{"formula": "Ta", "sg": "Im-3m", "case": "at 1.5 GPa", "xc": "PBEsol", "density of states within about 0.2 eV of the Fermi level [states/eV per atom]": 1.296, "mean Fermi velocity [10⁵ m/s]": 6.171, "melting point [K]": 3039, "measured": "Ta (cubic, Im-3m) at ambient pressure: melting point = 2996 °C"}
{"formula": "cobalt zinc germanide CoZnGe4", "sg": "No. 140", "xc": "PBE", "largest spin moment on one atom [μB]": 0.000}
{"formula": "MnP-type NiGe", "case": "+3.38% shear strain between [001] and [010]", "xc": "PBEsol+SOC", "computed band gap [eV]": 0.00}
{"formula": "Nb4Se5Te3", "sg": "P3m1", "xc": "PBE+D3(BJ)", "density [g/cm³]": 7.005, "mean distance to the nearest neighbour [Å]": 2.660, "lattice constant a [Å]": 3.483, "lattice constant c [Å]": 25.92, "mean distance from the Nb site to its 6 nearest neighbours [Å]": 2.669}
{"formula": "scandium aluminum nitride ScAl2N3", "sg": "No. 8", "xc": "PET-OMat-S (machine-learned potential)", "energy of formation [eV per atom]": -1.49}
{"formula": "cubic ZnTe", "xc": "LDA", "shear modulus (Hill average) [GPa]": 26.35, "Young's modulus (Hill average) [GPa]": 68.31, "elastic constant C11 [GPa]": 78.48, "elastic constant C12 [GPa]": 44.50, "elastic constant C44 [GPa]": 35.37, "measured": "shear modulus = 23.4 GPa, Young's modulus = 61.1 GPa, C11 = 71.3 GPa (300 K), C12 = 40.9 GPa (cubic), C44 = 31.3 GPa (B3, single crystal, 295 K)"}
{"formula": "magnesium mercury zinc sulfide MgHg2Zn2S5", "sg": "No. 44", "xc": "PBE", "volume [Å³ per atom]": 23.2}
{"formula": "Mn1 P1 S3", "sg": "No. 12", "case": "+0.8% biaxial strain in the (001) plane", "xc": "PBE", "computed band gap [eV]": 1.05, "measured": "unstrained Mn1 P1 S3 (layered MPS3 structure, C2/m): band gap = 2.94 eV (5 K, optical)"}
{"formula": "Al1 La1 O6 Pb1 Ti1", "sg": "No. 129", "xc": "r²SCAN", "hole mass (harmonic mean over directions) [m_e]": 0.978, "energy relative to the F-43m order [meV/atom]": 8.971}
{"formula": "TaNb4N5", "sg": "P-6m2", "xc": "PET-OMAD-S (machine-learned potential)", "energy of formation [eV per atom]": -1.35}
{"formula": "CuCl2", "sg": "P4/mmm", "xc": "LDA", "mean Fermi velocity [10⁵ m/s]": 4.405, "elastic constant C11 [GPa]": 175.6, "elastic constant C12 [GPa]": 55.36, "elastic constant C13 [GPa]": 3.70, "elastic constant C33 [GPa]": 15.94, "elastic constant C44 [GPa]": -2.95}
{"formula": "InGaPSb", "sg": "Pmm2", "case": "-0.8% biaxial strain in the (010) plane", "xc": "PET-MAD-S 1.6 (machine-learned potential)", "remark": "without LO-TO splitting", "top optical phonon [cm⁻¹]": 308}
{"formula": "zirconium aluminum nitride Zr4AlN3", "sg": "No. 194", "xc": "PET-MAD-S 1.6 (machine-learned potential)", "bulk modulus [GPa]": 163}
{"formula": "magnesium niobium oxide MgNb2O6", "sg": "No. 13", "xc": "PBE", "remark": "doubtful: it includes the strain energy of another functional's geometry", "energy relative to the Pbcn order [meV/atom]": 80.44}
{"formula": "Cd4 S2 Se1 Te1", "sg": "No. 8", "case": "-2% biaxial strain in the (001) plane", "xc": "LDA", "computed band gap [eV]": 0.15}
{"formula": "thallium gallium telluride TlGaTe2", "sg": "No. 140", "xc": "WC", "computed band gap [eV]": 0.48, "measured": "band gap = 0.84 eV (thermal gap from electrical transport)"}
{"formula": "Ru3Co intermetallic", "sg": "No. 44", "xc": "PBEsol", "longest distance from Co to its first shell of neighbours [Å]": 2.664}
{"formula": "orthorhombic InVO4", "xc": "PBE+U", "lattice constant a [Å]": 5.832, "lattice constant b [Å]": 8.730, "lattice constant c [Å]": 6.748, "measured": "a = 5.765, b = 8.542, c = 6.592 Å (diffraction, on the paper's own axes)"}
{"formula": "cinnabar (HgS)", "xc": "PBE+D3", "mean electron mass [electron masses]": 0.73, "measured": "HgS (β, F-43m): electron mass = 0.028 m_e"}
{"formula": "lithium oxide Li2O", "sg": "No. 224", "xc": "HSE06", "computed band gap [eV]": 4.23, "measured": "Li2O (Fm-3m): band gap = 8.0 eV (single crystal)"}
{"formula": "CuSn2SbBr8", "sg": "P4mm", "xc": "PBE", "mean electron mass [electron masses]": 1.28}
{"formula": "titanium tin fluoride TiSnF8", "case": "sheet, +2% biaxial strain in its plane", "xc": "PBEsol", "ionization potential [eV]": 10.38}
{"formula": "Ba3Ag2 intermetallic", "sg": "No. 148", "case": "-2% uniaxial strain along [11-20]", "xc": "PW91", "density of states within about 0.4 eV of the Fermi level [states/eV per atom]": 0.846}
{"formula": "C1 Ge2 Si3", "sg": "No. 156", "xc": "PBEsol", "density of states within about 0.2 eV of the Fermi level [states/eV per atom]": 0.138}